Calculated properties

Calculations on TiGe₂ (space group I4/mmm, tetragonal) with GGA-PBEsol yield a ΔEf of -0.36 eV/atom.
With HSE06@PBE, we obtain for SnGe5N8 (space group R-3m) (+2% uniaxial strain along [1-100], other dimensions held) a calculated min. direct gap of 1.931 eV.
With rigid-ion Morse (force field), we obtain for MgZn₅O₆ (space group Cm, monoclinic) (+2.4% axial strain along [100] at fixed cross-section) a total energy per atom referenced to zero strain of 4.207 meV/atom and a σ (uniaxial, tension positive) of 4.761 GPa.
With GGA-PBE, we obtain for monoclinic GaAlO₃ (under +3.6% shear between [010] and [001]) a calculated VBM–CBM gap of 3.25 eV. Experiment gives GaAlO3 (alloy, R-3c) a band gap of 6.45 eV (film, XPS energy-loss onset).
With GGA-PBEsol, we obtain for Cd₃P₂ (space group Ia-3, cubic) an atomic volume of 23.1 Å^3/atom. Experiment gives Cd3P2 (Pn-3m) a volume of 22.25 Å³/atom (diffraction).
With GGA-PBEsol, we obtain for WNb (space group Cmmm, orthorhombic) a density of electronic states g(E) within roughly 0.2 eV on either side of the Fermi level of 0.582 states/eV per atom and a mean Fermi speed of 7.987 10⁵ m/s.
With GGA-PBEsol, we obtain for epsilon-CoSi a speed of sound (longitudinal, polycrystalline) of 7.767 km s⁻¹, a polycrystalline shear wave velocity of 4.328 km s⁻¹ and a θD^el of 654.2 K. Experimentally, it has a Debye temperature of 510 K (calorimetric).
With LDA, we obtain for BN (space group P-6m2, hexagonal) an atomic volume of 8.7 Å^3/atom. Measurements on BN (F-43m) find a volume of 5.91 Å³/atom (diffraction).
With GGA-PBEsol, we obtain for ZrS2 (space group P21/c) (+1.6% biaxial strain in the (010) plane, other dimensions held) a mean nearest-neighbour distance of 2.525 angstrom, a shortest S–neighbor distance in the first coordination shell of 2.472 angstrom and a first-shell S bond distance (max.) of 2.692 angstrom.
Calculations on Ga5AlP6 (space group Pm) (+3% biaxial strain in the (001) plane) with RPBE yield an effective mass of electrons of 0.20 m₀.
Calculations on K₂TaNbO₆ (space group Fm-3m, cubic) with r²SCAN yield a calculated VBM–CBM gap of 2.26 eV. In experiments on KTa0.5Nb0.5O3 (alloy), the band gap is 3.6 eV.
Calculations on W₃MoO₁₂ (space group Pmm2, orthorhombic) with HSE06@PBE yield a calculated VBM–CBM gap of 1.97 eV.
Calculations on Al2NP (space group R3m) (+3% biaxial strain in the (0001) plane) with GGA-PBEsol (remark: without LO-TO splitting) yield a highest Γ-point phonon frequency of 640 cm⁻¹.
Calculations on GeHfO3 (space group Pm-3m) (at 3 GPa) with GGA-PBEsol yield a unit-cell parameter a of 4.032 angstrom, a calculated density of 7.577 g/cm³, a mean nearest-neighbour distance of 2.183 angstrom and an average nearest-neighbor distance at the 12-coordinate Ge site of 2.851 angstrom.
With PET-OMAD-S (machine-learned potential), we obtain for Ta₂NbMoC₄ (space group Cm, monoclinic) a Voigt–Reuss–Hill shear modulus of 156.9 GPa and an E_Hill of 401.1 GPa.
Calculations on In₂PAs (space group P3m1, trigonal) with r²SCAN yield a lowest optical-branch frequency at the BZ center (negative for an imaginary mode) of 38.09 cm⁻¹.
Calculations on Au₇Cu (space group C2/m, monoclinic) with MACE-MPA-0 (machine-learned potential) yield a lowest optical-branch frequency at the BZ center (negative for an imaginary mode) of 42.55 cm⁻¹.
Calculations on NaHgAs₃O₆ (space group R3, rhombohedral) with GGA-PBEsol yield a ΔEf of -1.13 eV/atom.
With GGA-PBEsol, we obtain for ZrHfN2 (space group P4/mmm) a C13 of 103.6 GPa, a C33 of 620.5 GPa, a C44 of 122.8 GPa, a Poisson's ratio νH in the Hill approximation of 0.249, a speed of sound (longitudinal, polycrystalline) of 6.853 km s⁻¹ and a polycrystalline shear wave velocity of 3.961 km s⁻¹.
Calculations on hexagonal Pd₂Si (5 GPa) with PET-OMat-S (machine-learned potential) (remark: without LO-TO splitting) yield a highest Γ-point phonon frequency of 364 cm⁻¹.
With GGA-PBE, we obtain for vacancy-ordered double perovskite Rb₂TeCl₆ (-1.2% equibiaxial strain in (001)) an atomic volume of 32.1 Å^3/atom. When unstrained Rb2TeCl6 (Fm-3m) is measured, the volume is 29.77 Å³/atom (diffraction).
Calculations on AgGaO₂ (space group P4/mmm, tetragonal) with rev-vdW-DF2 yield an atomic volume of 12.9 Å^3/atom. In the lab, AgGaO2 (Pna21) shows a volume of 13.59 Å³/atom (293 K, diffraction).
With rev-vdW-DF2, we obtain for SnPtS2Se2 (space group P2/m) a ΔEf of -0.45 eV/atom.
Calculations on FePtNi6 (space group P4/mmm) with GGA-PBE yield a net spin moment of 0.84 μ_B/atom.